Simulation summary

MgAg2F8 in I422 was studied in PET-MAD-S 1.6 (machine-learned potential) (remark: without LO-TO splitting), where its top zone-centre optical mode equals 561 cm^-1. Heusler TiFe2Sn in Fm-3m was studied in SG4, where its incompressibility equals 206 GPa. CoMo2Ni3GeSi5 in P4mm was studied in r2SCAN meta-GGA, where its ρ equals 7.026 g/cc, its ⟨d_NN⟩ equals 2.386 Å, its unit cell dimension a equals 3.159 Å, its c lattice constant equals 15.15 Å and its average of the 12 shortest interatomic distances from the Mo site equals 2.738 Å. Rb2TlGaCl6 in P4/mmm was studied in PET-OMat-S (machine-learned potential), where its lowest zone-center optical phonon frequency (negative if imaginary) equals -137.7 cm^-1. Within MS2, MoN in P6_3/mmc is found to have an atomic volume of 10.0 Å^3/atom. In the lab, MoN (P63mc) shows a volume of 10.01 Å³/atom (diffraction). Within r2SCAN+D3(BJ), C9H6FNO3Se in P-1 is found to have a calculated VBM–CBM gap of 3.14 eV. Within HSE06+BSE, C4H8N2O4 in C2/m (4 GPa) is found to have a binding energy E_b of the lowest-energy direct exciton of 2.464 eV and an excitation energy of the lowest-lying bright excitonic state of 3.833 eV. Ba2UAu2S5 in C2/m was studied in PET-OMat-S+D3(BJ) (machine-learned potential) (remark: without LO-TO splitting), where its top zone-centre optical mode equals 298 cm^-1.